{"formula": "ScIn₂GaO₆", "sg": "R3", "xc": "PBEsol", "conduction-band effective mass [m0]": 0.27}
{"formula": "In2O3", "sg": "Pbcn", "case": "(010) surface, 11.2 Å film", "xc": "vdW-DF-cx", "electron affinity χ [eV]": 6.25, "experiment": "In2O3 (Ia-3): electron affinity 4.3 eV"}
{"formula": "Li₂MnFeAs₂O₈", "sg": "Pmc2₁", "xc": "r2SCAN", "remark": "not the ground state", "mean atomic volume [Å^3/atom]": 11.3}
{"formula": "LaB₅P(110) slab", "sg": "P4mm", "case": "8.9 Å slab", "xc": "revPBE", "calculated band gap [eV]": 0.00}
{"formula": "w-BN", "sg": "P63mc", "case": "(10-10) surface, 6.6 Å film", "xc": "non-SCC DFTB+LJ (tight binding)", "calculated band gap [eV]": 3.78, "experiment": "bulk BN (phase not stated): band gap 6.4 eV (300 K, indirect)"}
{"formula": "MoW₂O₉", "sg": "P3̄m1", "xc": "r2SCAN", "remark": "doubtful", "conduction-band effective mass [m0]": 0.25}
{"formula": "ordered Hf₀.₅Zr₀.₅C(110) slab", "sg": "P4/mmm", "case": "4.7 Å slab", "xc": "PBE", "mean distance to the closest neighbouring atom [angstrom]": 2.216, "vertical distance between the film's topmost and bottommost nuclei [angstrom]": 2.244, "smallest interatomic separation [angstrom]": 2.203}
{"formula": "HfWO₄(010) slab", "sg": "Cmmm", "case": "7.0 Å slab", "xc": "r2SCAN", "density of states within about 0.2 eV of the Fermi energy [states/eV per atom]": 0.562}
{"formula": "γ-GaSe", "sg": "R3m", "xc": "rev-vdW-DF2", "calculated band gap [eV]": 0.65, "experiment": "band gap 2.01 eV (295 K, photoluminescence peak)"}
{"formula": "EuB₆(110) slab", "sg": "Pm3̄m", "case": "5.8 Å slab", "xc": "PBEsol", "net spin moment [μ_B/atom]": 0.97}
{"formula": "TaVO₅(100) slab", "sg": "Pmn2₁", "case": "9.4 Å slab", "xc": "PET-MAD-S 1.6 (machine-learned potential)", "γ_surf [J/m^2]": 0.67}
{"formula": "Rh₂SbSe₈", "sg": "P1̄", "xc": "PBEsol", "D_calc [g/cm³]": 6.884, "mean distance to the closest neighbouring atom [angstrom]": 2.498, "unit-cell edge length a [angstrom]": 6.072, "b lattice parameter [angstrom]": 6.151, "cell parameter along the c axis [angstrom]": 6.213, "average distance d_avg from Rh to the 6 nearest atoms [angstrom]": 2.490}
{"formula": "LiPbN", "sg": "P42/mmc", "xc": "LDA", "density of states within about 0.4 eV of the Fermi energy [states/eV per atom]": 0.250}
{"formula": "TiBr₃Cl", "sg": "C2", "xc": "HSE06", "remark": "doubtful: it includes the strain energy of another functional's geometry", "mixing energy relative to TiCl₄ and TiBr₄ in the C2/c structure [meV atom⁻¹]": 2.696}
{"formula": "9R-ZnS", "sg": "R3m", "xc": "PET-OMat-S (machine-learned potential)", "mean atomic volume [Å^3/atom]": 20.2, "experiment": "ZnS (16-layer polytype, P63mc): volume 19.78 Å³/atom (diffraction)"}
{"formula": "HfSTe", "sg": "P3m1", "xc": "PBE+D3(BJ)", "density of states within about 0.4 eV of the Fermi energy [states/eV per atom]": 0.246}